First-principles data

With HSE06@PBE, we obtain for ordered Ge$_{1.5}$Si$_{1.5}$N$_{4}$ (space group Pm) (biaxially strained by -3% in the (001) plane, cell otherwise fixed) a theoretical bandgap of 5.08 eV.

Experimentally, unstrained SiSe2 (phase not stated) has a band gap of 2.4 eV. With RPBE, we obtain for SiSe$_{2}$ (space group I-42d) (in the unit cell of GeSe$_{2}$) a theoretical bandgap of 2.53 eV.

Calculations on Ge$_{3}$TiO$_{8}$ (space group C2/m) (in the unit cell of Ge$_{3}$SiO$_{8}$) with PBEsol yield a theoretical bandgap of 1.95 eV.

In the lab, Mg0.5Zn0.5O (alloy, P63mc) shows a band gap of 4.5 eV (film). With GW (G₀W₀@PBE), we obtain for ordered Mg$_{0.5}$Zn$_{0.5}$O (space group P3m1) (biaxially strained by +1.5% in the (0001) plane, cell otherwise fixed) a theoretical bandgap of 3.28 eV.